First-principles data

Crystal; Symmetry; Case; Method; Remark; Result; lab value
L12 Co₃V; -; (001)-plane biaxial strain: +2.4%; r2SCAN; -; atomic volume 10.8 Å^3/atom; unstrained Co3V (P6/mmm): volume = 11.21 Å³/atom (diffraction)
H6InGaN2F6; Cm; +2% biaxial strain in the (001) plane, other dimensions held; mBJ; doubtful; harmonic mean of the directional hole effective masses 5.545 m₀; -
monoclinic digallium triselenide; -; -; GLLB-SC; -; harmonic mean of the directional hole effective masses 0.416 m₀; -
intermetallic Ta₄Co₇Ag; R-3m; -; HSEsol; -; net magnetization 1.35 μB/atom; -
MnGaGe (manganese gallium germanide); P4/nmm; ↑↓↑↓ spin stacking of (110) planes; r2SCAN; -; net magnetization 0.00 μB/atom; MnGaGe (P4/nmm): saturation moment per atom = 0.5533 μB (4.2 K, saturation magnetization)
C₁₂H₃₀I₄N₂; C2/m; under an applied pressure of 1.5 GPa; PBEsol; without LO-TO splitting; highest-frequency Γ mode without LO–TO splitting 3083 cm⁻¹; C12H30I4N2 (C2/m) at ambient pressure: highest zone-centre phonon = 3011 cm⁻¹ (ATR infrared)
SbSeI (antimony selenoiodide); Pnma; (001)-plane biaxial strain: +1.5%; r2SCAN+D3(BJ); -; "energy difference ΔE with respect to the unstrained lattice 1.695 meV per atom; avg. in-plane stress (+ = tension) 0.574 GPa"; -
TlSe-type InGaSe2; I4/mcm; +2.4% uniaxial strain along [110], other dimensions held; LDA; -; "energy difference ΔE with respect to the unstrained lattice 2.191 meV per atom; longitudinal stress in uniaxial tension (+) or compression (−) 1.175 GPa"; -
C₅H₆N₂O₅; P-1; under an applied pressure of 6 GPa; r2SCAN0; -; calculated band-gap energy 4.33 eV; -
Sc₂SnN (scandium tin nitride); P6₃/mmc; -; PBEsol; without LO-TO splitting; highest-frequency Γ mode without LO–TO splitting 487 cm⁻¹; -
BaAs (barium arsenide); P-6m2; -; AFQMC; -; cohesive energy E_c 3.618 eV/atom; -
intermetallic TaPd₆Al; P4/mmm; uniaxial [001] strain of -1%; r2SCAN; -; mean transverse strain ε_trans 0.352 %; -
Mo₂WS₂Te₄; P3m1; under uniaxial strain of +2% in the [11-20] direction, other dimensions fixed; r2SCAN+D3(BJ); -; "energy difference ΔE with respect to the unstrained lattice 4.320 meV per atom; longitudinal stress in uniaxial tension (+) or compression (−) 3.006 GPa"; -
P₄S₉ (tetraphosphorus nonasulfide); P2₁/c; uniaxial [100] strain of +1%; r2SCAN+D3(BJ); doubtful; harmonic mean of the directional hole effective masses 3.448 m₀; -
IrCuZnGa; I-4m2; -; r2SCAN; -; atomic volume 13.3 Å^3/atom; -
KLaZr₂O₆ (potassium lanthanum zirconium oxide); P4/mmm; -; revTPSS; -; calculated lowest direct bandgap 3.323 eV; -
ScAl₆GaN₈ (scandium aluminum gallium nitride); P3m1; -; SOGGA11-X; -; "strong-absorption edge at α = 10 × 10⁴ cm⁻¹ 6.938 eV; reflectivity at 589 nm 10.45 %; optical constant n at 589 nm 1.955; optical extinction coefficient at a wavelength of 589 nm 0.000; optical constant n at 193 nm 2.385; optical extinction coefficient at a wavelength of 193 nm 0.102"; -
Al₈GaInAs₄P₆; Pm; (001)-plane biaxial strain: +1.5%; HSE06; -; calculated band-gap energy 2.13 eV; -
AsOF; Cc; under an applied pressure of 4 GPa; HSE06+D3; doubtful; harmonic mean of the directional hole effective masses 1.659 m₀; -
La2Pt4InSn3; P-4m2; -; AM05; -; calculated band-gap energy 0.00 eV; -
Ag₄Ge₂S₄TeSe; Cm; (001)-plane biaxial strain: +2%; PET-MAD-S 1.6 (machine-learned potential); -; atomic volume 24.9 Å^3/atom; -
SrAl2P2; P63/mmc; -; LDA; -; "G_Hill 44.99 GPa; Hill Young's modulus E_H 110.8 GPa; elastic tensor component C11 134.1 GPa; elastic tensor component C12 39.67 GPa; elastic tensor component C13 35.63 GPa; elastic tensor component C33 129.3 GPa"; -
SnZn₂SiO₆; R3; -; PBEsol; -; harmonic mean of the directional hole effective masses 2.465 m₀; -
Sr₂CuF₆ (strontium copper fluoride); Cmce; uniaxial [100] strain of +1%; r2SCAN; -; atomic volume 15.0 Å^3/atom; unstrained Sr2CuF6 (Cmce): volume = 14.88 Å³/atom (diffraction)